DFT (r2SCAN) gives Rh₃ErSi₂ (No. 191) an atomic volume of 15.7 A^3/atom.
DFT (r2SCAN) gives CrMnZnS₄ (No. 74) an atomic volume of 18.2 A^3/atom.
DFT (r2SCAN) predicts that NpMgPb₂O₈ (No. 65) has an atomic volume of 13.6 A^3/atom.
r2SCAN+U+rVV10 predicts that TiNa₂CsBr₆ (No. 1) has an atomic volume of 31.6 A^3/atom.
r2SCAN+U predicts that NbCrRa₂O₆ (No. 225) has an atomic volume of 13.6 A^3/atom.
DFT (r2SCAN) predicts that Sr2Rh3Zn (R-3m) has an atomic volume of 19.1 A^3/atom.
DFT (r2SCAN) predicts that Sn₃Pt₂PdY₂La (No. 38) has an atomic volume of 22.5 A^3/atom.
r2SCAN+rVV10 predicts that C13H15Cl4NO4 (P21) has an atomic volume of 10.8 A^3/atom.
DFT (r2SCAN) predicts that GaIr₂Sr₂Si (No. 99) has an atomic volume of 23.2 A^3/atom.
DFT (r2SCAN) predicts that Al₈ZnRh₂ (No. 12) has an atomic volume of 15.3 A^3/atom.
r2SCAN+rVV10 predicts that C₁₀H₈Br₂N₂Zn (No. 15) has an atomic volume of 12.5 A^3/atom. Experimentally, it has a volume of 13.28 Å³/atom (252 K, diffraction).
DFT (r2SCAN) predicts that IrMnGe₂ (No. 12) has an atomic volume of 15.6 A^3/atom.
r2SCAN+rVV10 predicts that HfAgCl₆ (No. 12) has an atomic volume of 27.4 A^3/atom.
DFT (r2SCAN) predicts that La3Ni8Al (R3m) has an atomic volume of 15.3 A^3/atom.
r2SCAN+U+rVV10 gives CrRbGe₂Cl₈ (No. 147) an atomic volume of 25.4 A^3/atom.
r2SCAN+rVV10 predicts that SnMnRb₂Se₄ (No. 70) has an atomic volume of 32.5 A^3/atom.
r2SCAN+rVV10 gives Na2CeAcTe4 (P2/m) an atomic volume of 34.9 A^3/atom.
r2SCAN+rVV10 predicts that HgSb₂Se₄ (No. 12) has an atomic volume of 27.9 A^3/atom.
r2SCAN+rVV10 predicts that AgFrCl₃ (No. 221) has an atomic volume of 27.1 A^3/atom.
r2SCAN+U+rVV10 gives TiK₅Cl₈ (No. 65) an atomic volume of 33.0 A^3/atom.
DFT (r2SCAN) predicts that Sc4NiGe3 (Pmm2) has an atomic volume of 18.6 A^3/atom.
r2SCAN+U predicts that PuAgCs₂Br₆ (No. 12) has an atomic volume of 36.9 A^3/atom.
r2SCAN+rVV10 predicts that C₁₈H₁₀Cl₈CuF₄N₂S₂ (No. 2) has an atomic volume of 13.9 A^3/atom. Experiment gives it a volume of 14.81 Å³/atom (293 K, diffraction).
DFT (r2SCAN) predicts that Y3Rh7Zn2 (R-3m) has an atomic volume of 17.0 A^3/atom.
DFT (r2SCAN) predicts that In₂Au₄La (No. 139) has an atomic volume of 21.2 A^3/atom.
DFT (r2SCAN) gives Y3Ru3Zn8 (Immm) an atomic volume of 17.2 A^3/atom.
DFT (r2SCAN) predicts that Ga₃ZnSr₄ (No. 44) has an atomic volume of 31.1 A^3/atom.
r2SCAN+U+rVV10 gives Fe₂LiCsI₈ (No. 147) an atomic volume of 38.7 A^3/atom.
DFT (r2SCAN) gives Ta4Nb (I4/m) an atomic volume of 18.0 A^3/atom.
DFT (r2SCAN) gives Ta2CrB6 (P6/mmm) an atomic volume of 8.8 A^3/atom.
DFT (r2SCAN) predicts that Cu₃O₄ (No. 14) has an atomic volume of 10.1 A^3/atom.
DFT (r2SCAN) gives Sc5RuCu4 (P4/mmm) an atomic volume of 16.8 A^3/atom.